Computed values

PBEsol+D3(BJ) run on Al1 Ga2 N3 [P31m, no. 157], tin substituting for gallium (site 1 of 2), 1 of 12 replaced (remark: doubtful: it includes the strain energy of another functional's geometry) finished: ΔE_sub = 2.8 eV
PBEsol run on TiNbW4N6 [Pmm2] finished: electronic density of states near the Fermi level (within about 0.4 eV) = 0.397 states/eV per atom
r²SCAN run on Ag1 Au3 La2 [Fmmm, no. 69], cadmium substituting for gold (site 1 of 2), 1 of 18 replaced finished: unit-cell parameter a = 7.415 angstrom, unit-cell parameter b = 9.522 angstrom, unit cell dimension c = 16.58 angstrom, ⟨d⟩ from the doped site to its 3 NNs = 2.725 angstrom, volume change per atom = 0.125 %
HSE06 run on Au1 Nb1 S3 [Cmcm, no. 63], neutral interstitial sulfur, 30-atom supercell, elemental reference states (remark: doubtful: it includes the strain energy of another functional's geometry) finished: defect formation energy = 2.5 eV
vdW-DF-cx run on Cd4 O5 Zn1 [R3m, no. 160], copper substituting for zinc, 1 of 4 replaced finished: net spin magnetic moment per cell = 1.094 μ_B, largest single-site spin moment (m_max) = 0.549 μ_B
PBEsol run on Cr2 Rh3 Zn1 [P4/mmm, no. 123] finished: net magnetization = 0.9 μB/atom
SevenNet-0 (machine-learned potential) run on Co1 Ru1 Ta1 Ti1 [Pmmm, no. 47], manganese substituting for cobalt, 1 of 8 replaced finished: ΔE_sub = -0.4 eV
SCAN run on calcium hydride iodide, strontium substituting for calcium in a sheet, 25% Sr doping finished: valence band maximum below the vacuum level = 6.8 eV
r2SCAN+SOC run on In5 Sc3 [Cmmm, no. 65], gallium substituting for indium (site 3 of 3), 1 of 20 replaced finished: electronic density of states near the Fermi level (within about 0.4 eV) = 0.566 states/eV per atom
r2SCAN+D3(BJ)-ATM run on N3 Zr4 [P1̄, no. 2], oxygen substituting for nitrogen (site 1 of 2), 1 of 12 replaced finished: electronic density of states near the Fermi level (within about 0.4 eV) = 0.381 states/eV per atom
PBEsol run on (100)-oriented La5 N1 S4 surface [R3̄m, no. 166], 13.6 Å slab finished: γ_surf = 1.3 J m⁻²
PBEsol run on Ba4 Mg1 Sn1 [P4/mmm, no. 123] finished: electronic density of states near the Fermi level (within about 0.4 eV) = 0.998 states/eV per atom
vdW-DF2 run on Mo1 Pt4 W3 [Fmm2, no. 42] finished: average volume per atom = 17 Å^3/atom
r²SCAN run on Al2 Cu1 Ti3 [P2/m, no. 10], neutral aluminum vacancy defect (site 1 of 3), supercell size: 24 atoms finished: mean outward relaxation of the nearest neighbours around the defect = -0.004 angstrom, maximum host-atom displacement Δr_max = 0.056 angstrom
LDA run on Cd1 Se4 Te1 Zn4 [Imm2, no. 44] finished: CBM effective mass = 0.06 m₀
HSE06 run on BeSb2 [C2/c], Te substituting for Sb (site 2 of 5), 1 in 32 finished: ΔE_sub = 0.4 eV
LDA run on Cu1 Mg2 Sc3 [P4/mmm, no. 123] finished: electronic density of states near the Fermi level (within about 0.2 eV) = 1.015 states/eV per atom
HSE12s run on (010)-oriented Cu2 In1 S1 Se2 surface [Cc, no. 9], 11.7 Å slab (remark: doubtful: it includes the strain energy of another functional's geometry) finished: γ_surf = 0.5 J m⁻²
HSE06 run on Ag2 Al3 Sr1 [P6/mmm, no. 191], zinc substituting for silver, 1 of 12 replaced (remark: doubtful) finished: electronic density of states near the Fermi level (within about 0.4 eV) = 0.219 states/eV per atom
BLYP+D3(BJ) run on strontium gallate [Ama2, no. 40], nitrogen substituting for oxygen (site 1 of 3), 1 of 24 replaced finished: net spin magnetic moment per cell = 1 μ_B, largest single-site spin moment (m_max) = 0.822 μ_B
r2SCAN+rVV10 run on (001)-oriented Hf2 Mg1 S4 surface [C2/m, no. 12], 5.5 Å slab (remark: doubtful: it includes the strain energy of another functional's geometry) finished: γ_surf = 1.9 J m⁻²
DD-r2SCANH run on cadmium indate [I4₁/amd, no. 141], germanium substituting for cadmium, 1 of 4 replaced (remark: doubtful) finished: calculated max. energy gap near EF = 1.709 eV
LDA run on KNaHg2Br6 [R-3], (11-20) surface, 10.7 Å film (remark: doubtful: it includes the strain energy of another functional's geometry) finished: γ_surf = 0.3 J m⁻²
PBEsol run on Ag3 K1 Se4 Zr1 [P4̄3m, no. 215] finished: CBM effective mass = 0.26 m₀
r²SCAN run on L21 TiCo₂Al finished: electronic density of states near the Fermi level (within about 0.4 eV) = 0.347 states/eV per atom, spin polarisation near the Fermi level = 86.37 %, largest single-site spin moment (m_max) = 0.807 μ_B [lab value: ordered moment 0.35 μB (for Co)]
rVV10 run on Ga1 Ge3 Ni4 Sc2 [P4̄m2, no. 115], tin substituting for gallium, 1 of 4 replaced finished: electronic density of states near the Fermi level (within about 0.4 eV) = 0.620 states/eV per atom
MS-B86bl run on Mg2CrCo3S8 [R-3m], neutral S-on-Mg antisite, 28-atom cell (remark: not the ground state; doubtful: the moment doesn't fit the electron count, so bands are partly filled on this k-mesh) finished: net spin magnetic moment per cell = 6.225 μ_B, largest single-site spin moment (m_max) = 2.895 μ_B
PBEsol run on (010)-oriented tribarium tungstate surface [C2/m, no. 12], 6.1 Å slab finished: calculated bandgap = 2.6 eV
PBEsol run on Al1 S3 Si1 [P3̄1m, no. 162] finished: total (electronic + ionic) dielectric constant = 12
PBEsol run on N2 Sc1 Y1 [C2/m, no. 12] finished: GH = 139.5 GPa, Hill-averaged Young's modulus = 335.3 GPa, polycrystalline Poisson's ratio ν (Hill average) = 0.202, polycrystalline longitudinal sound velocity = 8.418 km s⁻¹, speed of sound (shear waves, polycrystal) = 5.145 km s⁻¹, Debye temperature from elastic constants = 723.9 K
PBEsol run on (101)-oriented Mo4 Nb1 W5 surface [P4/mmm, no. 123], 12.4 Å slab finished: work function = 4.1 eV
Stillinger-Weber (force field) run on Cd1 Hg8 S4 Se6 Zn1 [C222, no. 21] finished: GH = 22.01 GPa, Hill-averaged Young's modulus = 58.60 GPa, highest zone-center phonon frequency of the computed cell = 404.2 1/cm, mixing enthalpy with respect to I4̄m2 CdHg₄S₂Se₃ and I4̄m2 ZnHg₄S₂Se₃ = 1.809 meV per atom, polycrystalline Poisson's ratio ν (Hill average) = 0.331, polycrystalline longitudinal sound velocity = 3.403 km s⁻¹